Calculated properties

Task: estimate the r2SCAN+rVV10 result for Ge2As2Te5 [P-3m1, No. 164] (-0.8% biaxial strain parallel to (10-10)).
Answer: c 16.72 Å, crystal density 6.348 g/cm³, mean nearest-neighbour distance 2.877 Å, shortest bond length from Ge to its first coordination sphere 2.916 Å, longest Ge–X distance (X = first-shell neighbor) 2.954 Å and strain perpendicular to the (10-10) plane 0.444 %
Experiment gives unstrained Ge2As2Te5 (trigonal, P-3m1) a = 4.084, c = 17.01 Å and a density of 6.3 g/cm³ (X-ray density).

Task: estimate the rev-vdW-DF2 result for Ti3RuAl3Sn2 [P-62m, No. 189].
Answer: volume 17.8 A^3/atom

Task: estimate the r2SCAN result for Li2TiN2 [P-3m1] (on the lattice of Li2HfN2).
Answer: mean nearest-neighbour distance 2.079 Å and mean bond length between the Ti site and its 6 nearest neighbours 2.177 Å

Task: estimate the PBEsol+DMFT result for TiPt4 [I4/m, No. 87].
Answer: max. long-lived d moment (PM state) 0.136 Bohr magnetons, largest instantaneous d-shell magnetic moment 1.557 Bohr magnetons and ratio of the quasiparticle effective mass to the band mass 1.046

Task: estimate the r2SCAN+D4 result for Al4TeSeS2Br4 [P1, No. 1] (remark: doubtful).
Answer: effective mass of electrons 0.48 m0

Q: What does r2SCANh+SOC give for ordered Mg0.2Zn0.8Se0.8Te0.2 [Cm, No. 8]?
A: The computed band gap is 2.23 eV.

Q: What does PET-MAD-S 1.6+D3(BJ) (machine-learned potential) give for beryllium monosulfide [P4/nmm, No. 129]?
A: The average lattice thermal conductivity at 300 K is 49.08 W/m·K, the in-plane (⊥ c) lattice thermal conductivity at 300 K is 73.01 W/m·K, the lattice thermal conductivity parallel to c (300 K) is 1.212 W/m·K and the mean κ_lat of the monoisotopic crystal at T = 300 K is 50.21 W/m·K.

Task: estimate the r2SCAN+rVV10 result for Ra4SbP3H4 [R3m, No. 160].
Answer: directionally averaged hole effective mass (harmonic mean) 0.322 m0

Task: estimate the PBEsol result for KAuSeS [Pmc21].
Answer: mean clamped-ion dielectric constant 7.438 and long-wavelength refractive index n∞ averaged over polarisation directions 2.727

Task: estimate the PBEsol result for ScTaN2O [Ima2, No. 46] (remark: doubtful).
Answer: low-frequency dielectric constant 181.7

Task: estimate the PBEsol result for moncheite (platinum ditelluride) (+1.5% [1-100]/[11-20] shear strain).
Answer: computed band gap 0.00 eV
As measured, PtTe2 (layered 1T, P-3m1) has a band gap of 0.5 eV (monolayer, scanning tunneling spectroscopy).

Q: What does HSE06 give for Ca6HfO8 [Fm-3m, No. 225]?
A: The computed smallest direct gap is 5.876 eV.

Q: What does HSE06 give for stannite Ag2CdGeSe4?
A: The computed band gap is 0.85 eV.

Q: What does r2SCAN give for ordered RbInSi0.5Ge1.5O6 [P1, No. 1]?
A: The computed smallest direct gap is 3.306 eV.

Task: estimate the rSCAN result for VIr7 [Fm-3m].
Answer: volume 14.1 A^3/atom

Task: estimate the r2SCAN+D4+SOC result for Ag2GaAlSe4 [I-42m].
Answer: directionally averaged hole effective mass (harmonic mean) 0.278 m0

Task: estimate the PBEsol result for GdFe2 [Fd-3m, No. 227] (remark: not the ground state).
Answer: volume 15.0 A^3/atom

Task: estimate the HSE06 result for K2Li2HfSe4 [C2/m, No. 12].
Answer: lattice constant a 14.98 Å, b 4.032 Å, c 7.738 Å, crystal density 4.443 g/cm³, mean nearest-neighbour distance 2.689 Å and interaxial angle β in the conventional cell 110.3 deg

Q: What does B1WC give for Cs2KCo3Se6 [C2/m, No. 12] (biaxially strained by +2.4% in the (100) plane, cell otherwise fixed)?
A: The computed band gap is 1.49 eV.

Q: What does LDA give for Hf2InC [R3m] (remark: doubtful: it includes the strain energy of another functional's geometry)?
A: The total energy with respect to the P63/mmc structure is 26.57 meV/atom.

Q: What does PBEsol give for MnCoPtAl [F-43m]?
A: The min. optical phonon freq. at Γ (imag. as negative) is 184.1 cm⁻¹.

Task: estimate the HSE06+D3(BJ) result for Zr3S4Te2 [P3m1, No. 156].
Answer: DOS near EF (about ±0.2 eV) 0.159 states/eV per atom

Task: estimate the LDA result for GeAs2Te4 [R-3m, No. 166] (+1.2% biaxial strain parallel to (0001)).
Answer: volume 26.9 A^3/atom

Task: estimate the LDA result for Mo3Bi [Pm-3n, No. 223] (remark: doubtful).
Answer: DOS near EF (about ±0.2 eV) 0.786 states/eV per atom

Task: estimate the r2SCAN+D3(BJ) result for Sn2ZrSe6 [R-3, No. 148] (biaxially strained by -3.6% in the (0001) plane, cell otherwise fixed).
Answer: mean nearest-neighbour distance 2.678 Å, shortest bond length from Se to its first coordination sphere 2.677 Å and longest Se–X distance (X = first-shell neighbor) 2.686 Å

Task: estimate the revPBE0 result for TlMgRhI6 [P312, No. 149].
Answer: min. optical phonon freq. at Γ (imag. as negative) 15.67 cm⁻¹

Task: estimate the r2SCAN result for YAgTeSe [Cmm2].
Answer: volume 27.1 A^3/atom

Q: What does AM05 give for Ti3VC2N2 [Cmmm, No. 65]?
A: The volume is 9.3 A^3/atom.

Task: estimate the PET-MAD-S 1.6 (machine-learned potential) result for FrTlIBr [P2/m, No. 10] (remark: doubtful: it relaxed to a cell whose proportions differ from the given one's by over 8%).
Answer: bulk modulus B 12 GPa

Q: What does r2SCAN give for dicalcium iron hexahydride [Fm-3m, No. 225]?
A: The enthalpy of formation is -0.60 eV/atom.

Q: What does HSE06 give for ZrIrCoAl [F-43m]?
A: The min. optical phonon freq. at Γ (imag. as negative) is 165.8 cm⁻¹.

Q: What does r2SCAN+SOC give for Mn3Ir [Pm-3n, No. 223] (remark: not the ground state)?
A: The DOS near EF (about ±0.2 eV) is 1.107 states/eV per atom, the largest atomic spin magnetic moment is 3.809 Bohr magnetons and the magnitude of the largest atomic orbital magnetic moment is 0.055 Bohr magnetons.
When Mn3Ir (phase not stated) is measured, the ordered moment is 2.6 μB (for Mn).